{"formula": "Bi3SbSe3Te3", "sg": "Cm", "case": "(001) plane strained biaxially by +2%", "xc": "PBEsol", "remark": "doubtful: the gap is so narrow that the bands may be crossed or inverted", "calculated band-gap energy [eV]": 0.1}
{"formula": "Cs2AgSbBr6 double perovskite", "sg": "Fm-3m", "xc": "HSE06@PBE", "calculated band-gap energy [eV]": 1.6, "experimental value": "band gap 1.64 eV (double perovskite, indirect)"}
{"formula": "Li2Ge5", "sg": "P4/mbm", "xc": "PBEsol", "calculated band-gap energy [eV]": 0.0}
{"formula": "In2AlAsSb2", "sg": "P3m1", "case": "(0001) plane strained biaxially by +3%", "xc": "PBEsol+D3(BJ)", "remark": "doubtful: the gap is so narrow that the bands may be crossed or inverted", "calculated band-gap energy [eV]": 0.1}
{"formula": "ZrTeO4", "sg": "Cmmm", "xc": "LDA", "calculated band-gap energy [eV]": 1.2}
{"formula": "In5GaP6", "sg": "P31m", "xc": "PBEsol", "calculated band-gap energy [eV]": 0.7}
{"formula": "Ga5AlN6", "sg": "R3", "xc": "mBJ", "calculated band-gap energy [eV]": 3.4}
{"formula": "SiZrO4", "sg": "I-4m2", "case": "-3.6% (001) biaxial strain, out-of-plane dimension fixed", "xc": "GW (G0W0@PBE)", "calculated band-gap energy [eV]": 5.3, "experimental value": "unstrained SiZrO4 (I41/amd): band gap 7.1 eV (estimate from synchrotron-excited luminescence spectra)"}
{"formula": "Ag2CuSn", "sg": "Pmm2", "case": "applied [001]–[100] shear of +4.5%", "xc": "rev-vdW-DF2", "calculated band-gap energy [eV]": 0.0}
{"formula": "ordered Zn0.5Cd0.5Ga0.5Al1.5O4", "sg": "R3m", "case": "+1.5% (0001) biaxial strain, out-of-plane dimension fixed", "xc": "HSE06@PBE", "calculated band-gap energy [eV]": 4.4}
{"formula": "zirconium diselenide", "sg": "P42/nmc", "xc": "PBEsol", "calculated band-gap energy [eV]": 0.4, "experimental value": "ZrSe2 (P-3m1): band gap 1.18 eV"}
{"formula": "NaZn2", "sg": "P6/mmm", "case": "at p = 16 GPa", "xc": "LDA", "calculated band-gap energy [eV]": 0.0}